DFT results

Cd6 S1 Se1 Te4 (P3m1, #156) | MN15 | theoretical band gap 2.01 eV
Cd1 P1 Sb1 (I2₁2₁2₁, #24) | LDA | theoretical band gap 0.00 eV
Au1 C2 N3 (Cmcm, #63), (001)-plane biaxial strain: +1.2% | evGW@r2SCAN | theoretical band gap 4.83 eV
Hf1 Mo1 Rh1 Zr1 (P4mm, #99), under 9 GPa pressure | HSE06 | theoretical band gap 0.00 eV
K2NaLiSe2 (P-4m2), on the lattice of K2NaLiS2 | HSE06 | theoretical band gap 3.89 eV
Ga1 Ni1 Ta1 (F4̄3m, #216) | TPSS | theoretical band gap 0.20 eV
As2 Ba1 Ca1 Li2 (P3̄m1, #164), lattice parameters set to Li₂BaCaP₂ values | PBEsol | theoretical band gap 0.40 eV
Ni2 Pd1 Sn1 (Cmcm, #63) | PBEsol | theoretical band gap 0.00 eV
Br1 H1 S1 Tl2 (P2₁/m, #11), uniaxial strain ∥ [100]: +2%, transverse dimensions constant | PBEsol | theoretical band gap 1.51 eV
GeC (germanium carbide) (R3̄m, #166), (0001) in-plane biaxial strain of -1.5%, no out-of-plane cell relaxation | HSE12s | theoretical band gap 0.92 eV
PdTeSe (P3m1) | r2SCAN | theoretical band gap 0.00 eV
Cs3Au3P2 (R-3m) | HSE06 | theoretical band gap 1.82 eV
Cu1 P1 Sr1 (P6₃/mmc, #194), lattice parameters set to BaCuP values | HSE06 (remark: doubtful) | theoretical band gap 0.52 eV
Mo6RhAg (Pm-3) | HSE06 | theoretical band gap 0.00 eV
Cd1 H6 Ir1 Na1 (F4̄3m, #216), under 5 GPa pressure | r2SCAN | theoretical band gap 3.84 eV
MoP (molybdenum monophosphide) (Cmcm, #63) | optB88-vdW | theoretical band gap 0.00 eV [expt.: MoP (P-6m2): band gap = 0 eV (a metal, no gap)]
Ba4 Ca1 Se5 (R3̄m, #166) | HSE06 | theoretical band gap 2.74 eV
Au3Zn (Cmmm), on the lattice of Au3Ag | HSE06 | theoretical band gap 0.00 eV
LuHfSbO6 (P312) | HISS | theoretical band gap 5.96 eV
HgSe (Pnma) | MS0 | theoretical band gap 0.34 eV [expt.: HgSe (F-43m): band gap = 0.0 eV (zero-gap material)]
AuPbTeF (P4/nmm), at 6 GPa | HSE06 | theoretical band gap 0.89 eV
hexagonal diamond Si (P63/mmc) | B3LYP | theoretical band gap 1.68 eV [expt.: optical gap = 1.2 eV (4H, single crystal)]
Nb3Mo3NiAl (Pmm2) | HISS | theoretical band gap 0.00 eV
Mg2Zn3Te5 (I4/mmm) | r2SCAN+D3(BJ)-ATM | theoretical band gap 0.00 eV